Simulation summary

compound; symmetry; system; method; remark; result; experiment
Ti2AlKO6(110) surface; C2/c, No. 15; film thickness 13.5 Å; PBEsol; -; E_surf 0.66 J/m²; -
ordered MoS0.5Te1.5; P3m1, No. 156; neutral vacancy on the Te sublattice (site 2 of 3), 24-site supercell, all Δμ = 0 relative to the elemental phases; MS-B86bl; doubtful: it includes the strain energy of another functional's geometry; defect formation enthalpy ΔH_f 2.36 eV; -
Al3Ag; P4/nmm, No. 129; -; EAM (force field); -; average volume per atom 16.6 Å3/atom; -
Ni2PdPtFe6; P4mm, No. 99; -; MACE-MPA-0 (machine-learned potential); -; heat of formation -0.03 eV/atom; -
Al2Au8Mg; P-1, No. 2; -; PBEsol; -; near-Fermi-level density of states (DOS, window half-width ≈ 0.4 eV) 0.243 states/eV per atom; -
CoCs3H6(110) surface; Fm-3m, No. 225; film thickness 12.4 Å; PBEsol; -; computed lowest direct bandgap 0.985 eV; -
Te2BiAsCl2; Cm; -; HSE06+D3; -; energy of mixing ΔE_mix (reference states: TeAsCl and TeBiCl, both in space group P63mc) -0.686 meV/atom; -
Zr2Ta2WC5; C2/m; Ti substituting for Zr, 1 in 6; PBEsol; -; substitution energy E_sub 0.22 eV; -
RhCo3TiMg3; I2_12_12_1, No. 24; -; r2SCAN; -; computed energy gap 0.00 eV; -
AlZr4N2; Cmcm, No. 63; -; HISS; -; "near-Fermi-level density of states (DOS, window half-width ≈ 0.4 eV) 0.312 states/eV per atom; Hill-averaged shear modulus G_H 113.7 GPa; aggregate Young's modulus Y (VRH) 282.1 GPa; ν (Hill average) 0.240"; -
double perovskite NbAlCa2O6; -; -; HSE06; -; "computed largest gap near E_F 5.099 eV; computed HOMO-LUMO energy gap ΔE_HL 5.099 eV"; -
Al2Ag3Sr; P6/mmm, No. 191; -; SCAN; -; near-Fermi-level density of states (DOS, window half-width ≈ 0.4 eV) 0.445 states/eV per atom; -
Sr5Ag3; Fmmm; neutral Sr vacancy (4-fold site), 32-atom cell; r2SCAN; -; near-Fermi-level density of states (DOS, window half-width ≈ 0.4 eV) 0.682 states/eV per atom; -
RbK2I3; P-3m1; neutral I vacancy (next to 3 K and 3 Rb), 24-atom cell; WC; doubtful: the moment doesn't fit the electron count, so bands are partly filled on this k-mesh; "total magnetization of the cell 0.896 μ_B; largest atomic spin magnetic moment 0.189 μ_B"; -
Al5InSb6; Pm, No. 6; neutral vacancy on the In sublattice, supercell of 48 atoms; r2SCAN; -; "mean outward relaxation of the nearest neighbours around the defect -0.350 Å; greatest distance moved by any host atom 0.467 Å"; -
In2B2PAs3(010) surface; Cm, No. 8; film thickness 3.7 Å; LDA; -; CBM depth below vacuum 4.19 eV; -
SnZnSe2; P63mc; sheet, 1 layer; rVV10; -; cleaving energy 0.35 J/m²; -
scandium(III) telluride (Sc2Te3); C2/m, No. 12; (010) surface plane, film thickness 12.2 Å; r2SCAN; -; ionization potential 5.18 eV; -
half-Heusler RuHfSb(110) surface; -; film thickness 17.7 Å; r²SCAN+SOC; -; electron work function 4.08 eV; -
CuCeOS; P4/nmm, No. 129; -; PBEsol; -; average volume per atom 15.3 Å3/atom; volume 16.06 Å³/atom (diffraction)
CoRh2Fe; I-4m2, No. 119; -; MACE-MPA-0 (machine-learned potential); -; average volume per atom 13.1 Å3/atom; -
SnAg4Pd; -; (100)-oriented slab, thickness: approx. 9 Å, indexing: ordered cell; PBEsol; doubtful; electron work function 4.39 eV; -
Sr4Mg4Ga3Sn; Pm; -; r2SCAN; -; computed energy gap 0.00 eV; -
Ca3La5Se8; R-3m; neutral Ca vacancy, 32-atom cell; WC; -; near-Fermi-level density of states (DOS, window half-width ≈ 0.4 eV) 0.441 states/eV per atom; -
ordered SrS0.8Se0.2; C2/m, No. 12; -; PBEsol; -; "S-wave velocity of the polycrystalline material 2.911 km/s; Debye temperature (elastic) 319.3 K"; -
Cu8Ti; I4/mmm, No. 139; Cu-site Mn (next to 10 Cu and 2 Ti), 1/24 substitution; r2SCAN; -; "a-axis lattice constant 7.730 Å; unit-cell edge length c 3.661 Å; average distance from the dopant site to its 12 nearest neighbors 2.597 Å; relative change in volume per atom 0.940 %"; -
AlZr3N2; P6_3/mmc, No. 194; N-site C, 1/12 substitution; r2SCAN; -; near-Fermi-level density of states (DOS, window half-width ≈ 0.4 eV) 0.422 states/eV per atom; -
BaAg3In4; P4/mmm; -; r2SCAN; -; heat of formation -0.26 eV/atom; -
PtCo2(100) surface; Pnma, No. 62; film thickness 5.1 Å; LDA; -; "near-Fermi-level density of states (DOS, window half-width ≈ 0.2 eV) 1.177 states/eV per atom; spin polarization ratio near the Fermi energy -62.88 %; largest atomic spin magnetic moment 1.927 μ_B"; -
Mo3W2S5Se5; Cm, No. 8; neutral Se on the Mo site (next to 1 S and 5 Se), 30-site supercell, all Δμ = 0 relative to the elemental phases; HSE06+D3(BJ); doubtful: it includes the strain energy of another functional's geometry; defect formation enthalpy ΔH_f 5.78 eV; -
Ti2Fe; I4/mmm; (110) surface, 8.3 Å film; r2SCAN; -; near-Fermi-level density of states (DOS, window half-width ≈ 0.2 eV) 0.761 states/eV per atom; -
ordered Sn0.25Si0.25Ge0.5; P-4m2, No. 115; Ge-site C (next to 4 Si), 1/16 substitution; HSE06; -; substitution energy E_sub 2.43 eV; -